Li3Cr5NbF18 (space group P321) was studied in r2SCAN+U (remark: the magnetic order is undecided), where its net spin moment equals 0.3 μB per atom. CrSeI (space group I41md) was studied in DFT-r2SCAN, where its net spin moment equals 1.0 μB per atom. cubic BaSnO3 (space group Pm-3m) was studied in HSEsol, where its average volume per atom equals 14 Å^3/atom. Experiment gives it a volume of 13.87 Å³/atom (diffraction). Within PBE0, KTaF6 (space group Fm-3m) is found to have a calculated bandgap energy of 9.6 eV. Within DFT-HSE06, CaO2 (space group Pnma) is found to have a calculated bandgap energy of 5.1 eV. VReB (space group Ima2) was studied in DFT-r2SCAN, where its formation energy equals -0.6 eV atom⁻¹. Sb2C6AsF9 (space group P1) was studied in r2SCAN+rVV10, where its compression modulus equals 50 GPa. Within DFT-PBE, As5O6F3 (space group R3) is found to have an average volume per atom of 27 Å^3/atom.